Computed values

1. Li2ZnGeTe4 (space group I-42m): PBEsol (remark: without LO-TO splitting) highest zone-center phonon frequency 351 cm-1
2. RuAl₂ (space group #225): r²SCAN (remark: without LO-TO splitting) highest zone-center phonon frequency 325 cm-1
3. Y₂NiGa (space group #123): PBEsol (remark: without LO-TO splitting) highest zone-center phonon frequency 176 cm-1
4. ε-FeSi-type nickel monosilicide: r²SCAN (remark: without LO-TO splitting) highest zone-center phonon frequency 388 cm-1; vs measured: NiSi (Pnma): highest zone-centre phonon = 398 cm⁻¹ (film, Raman scattering at room temperature)
5. MnAlF₅ (space group #71): MACE-MPA-0 (machine-learned potential) (remark: without LO-TO splitting) highest zone-center phonon frequency 625 cm-1
6. LaScCu₂O₂Te₂ (space group #99): MACE-MPA-0 (machine-learned potential) (remark: without LO-TO splitting) highest zone-center phonon frequency 427 cm-1
7. Nb₂Pd (space group #69), (100)-plane biaxial strain: +0.5%: HSE12s (remark: doubtful: differences from other cells or methods may come from unequal k-meshes, smearings or other settings; without LO-TO splitting) highest zone-center phonon frequency 234 cm-1
8. SrPbF6 (space group R-3), +4.5% shear strain between [1-100] and [11-20]: r²SCAN (remark: without LO-TO splitting) highest zone-center phonon frequency 555 cm-1